Calculated properties

PbClI (space group P-1) by B1WC -> calculated band gap 3.47 eV
RbCuO (space group Cmcm) by r²SCAN+D4 -> volume per atom 23.2 A^3/atom; vs lab value: RbCuO (I4/m): volume 22.12 Å³/atom (diffraction)
Hf2Co (space group I4/mcm) by DFT (PBEsol) (remark: without LO-TO splitting) -> highest-frequency Γ mode without LO–TO splitting 226 1/cm
CdHg2Mn2O5 (space group R3m), with the lattice vectors of CdHg2Zn2O5 by DFT-LDA -> DOS near EF (about ±0.2 eV) 0.241 states/eV per atom, spin polarization near EF 59.08 %, largest single-site spin moment (m_max) 3.765 Bohr magnetons
CaTiZnGa (space group F-43m) by MACE-MPA-0 (machine-learned potential) -> frequency of the lowest Γ-point optical mode (negative values denote imaginary frequencies) 96.31 1/cm
BaSrCuSb2 (space group Cmc2_1) by MACE-MPA-0 (machine-learned potential) -> formation energy per atom -0.71 eV per atom
GaPSe4 (space group P-42c) by PBEsol+D3(BJ) (remark: doubtful: it relaxed to a cell whose proportions differ from the given one's by over 8%) -> calculated minimum direct band gap 1.093 eV
rock-salt tin arsenide (space group Fm-3m) by DFT-LDA -> DOS near EF (about ±0.2 eV) 0.306 states/eV per atom, avg. Fermi velocity vF 15.31 10⁵ m/s
NaAlS2 (space group I-42d) by HSE06 hybrid DFT -> calculated band gap 4.77 eV
Ru2AgCu5 (space group P4/mmm) by DFT (PBEsol) -> volume per atom 12.7 A^3/atom
ordered Zr0.75Hf0.25Al2 (space group P3m1) by DFT (PBEsol) -> frequency of the lowest Γ-point optical mode (negative values denote imaginary frequencies) 110.1 1/cm
BiAgSeS (space group P3m1) by DFT-LDA -> volume per atom 24.8 A^3/atom
Ba2InSn3 (space group Cm) by r2SCAN meta-GGA -> calculated band gap 0.00 eV
LiRh2Mg (space group Fm-3m) by PBEsol+SOC -> calculated band gap 0.00 eV
HfMnCoRh (space group F-43m) by mBEEF -> DOS near EF (about ±0.2 eV) 0.385 states/eV per atom, avg. Fermi velocity vF 4.472 10⁵ m/s, spin polarization near EF 52.84 %, largest single-site spin moment (m_max) 3.906 Bohr magnetons
PtAu3 (space group Pm-3m), with the lattice vectors of PtPd3 by r²SCAN+SOC -> DOS near EF (about ±0.2 eV) 0.395 states/eV per atom, avg. Fermi velocity vF 7.929 10⁵ m/s
ordered In0.2Ga0.8Sb (space group R3m), at 6 gigapascals by HSE06 hybrid DFT -> volume per atom 27.4 A^3/atom
NaSnBr3 (sodium tin bromide) (space group Cmc2_1), ε_biax = +1% in the (010) plane by rVV10 (remark: without LO-TO splitting) -> highest-frequency Γ mode without LO–TO splitting 177 1/cm
IrB (iridium monoboride) (space group Immm) by r2SCAN meta-GGA -> DOS near EF (about ±0.2 eV) 0.342 states/eV per atom, avg. Fermi velocity vF 5.489 10⁵ m/s, direction-averaged ωp 5.561 eV, bulk resistivity × MFP, directional mean 10.76 10⁻¹⁶ Ω m²
TiMo3 (space group Fm-3m) by MS0 -> volume per atom 15.5 A^3/atom
Mg2GaSi (space group Amm2) by PET-OMat-S (machine-learned potential) -> formation energy per atom -0.09 eV per atom
CrAgSe4 (space group P2/m) by MACE-MPA-0 (machine-learned potential) -> bulk modulus B0 32 GPa
NaTaN2 (space group R-3m), at 7.5 gigapascals by DFT (PBEsol) -> frequency of the lowest Γ-point optical mode (negative values denote imaginary frequencies) 111.1 1/cm
Sr2CuZn (space group Amm2) by DFT (PBEsol) -> bulk modulus B0 28 GPa
Ca2PI (space group P-3m1) by TASK -> me* 0.65 m_e
ScCuSe2 (space group C2/m) by vdW-DF -> volume per atom 22.8 A^3/atom
CsRbK2Cd4As4 (space group C2/m) by r²SCAN+D4 -> calculated band gap 0.19 eV
PtPdAgSb (space group F-43m) by HSE06 hybrid DFT -> bulk modulus B0 143 GPa
GaAlTeSSe (space group P1) by HSE06 hybrid DFT -> formation energy per atom -0.74 eV per atom
ordered In0.25Al0.75P (space group P3m1), +6.75% [0001]/[1-100] shear strain by DFT-LDA -> calculated minimum direct band gap 1.560 eV
Rb2TeO4 (space group I4/mmm) by AFQMC -> cohesive energy per atom 3.598 eV per atom
Cs4PdPtH4 (space group Cmmm) by optB88-vdW -> formation energy per atom -0.36 eV per atom